DFT results

* CuGaO₂ (copper gallium oxide) [P4mm]: LDA (VWN) calculated band gap Eg 0.00 eV; vs measured: CuGaO2 (phase not stated): optical gap = 3.6 eV (direct absorption edge, at F and L points)
* cubic perovskite potassium manganese trifluoride [Pm3̄m]: PBE (remark: not the ground state) total magnetic moment per atom 1.00 μB per atom
* rutile titania [P4₂/mnm]: PBE (remark: doubtful) me* 0.87 m0; vs measured: TiO2 (anatase, I41/amd): electron mass = 1 m_e (single crystal)
* In₄TeSeS₂ [P3m1]: LDA formation energy from the elements -0.47 eV per atom
* wurtzite CuCl [P63mc], +1% biaxial strain in the (0001) plane: revPBE (remark: without LO-TO splitting) highest optical phonon frequency at Γ 223 cm-1; vs measured: unstrained CuCl (F-43m): highest zone-centre phonon = 173 cm⁻¹ (single crystal, 80 K, Raman)
* MnPtNi₆ [Fm3̄m], +1.5% strain applied along the [001] axis: PBE (remark: doubtful) spin polarisation in the vicinity of the Fermi level -47.72 %
* BaSrScNbO₆ [P4/nmm], -3.6% strain applied along the [110] axis: PET-OMAD-S (machine-learned potential) volume per atom 13.2 A^3/atom
* NbCrCN [P3m1], +3% biaxial strain parallel to (112̄0): PBE strain perpendicular to the (112̄0) plane -1.774 %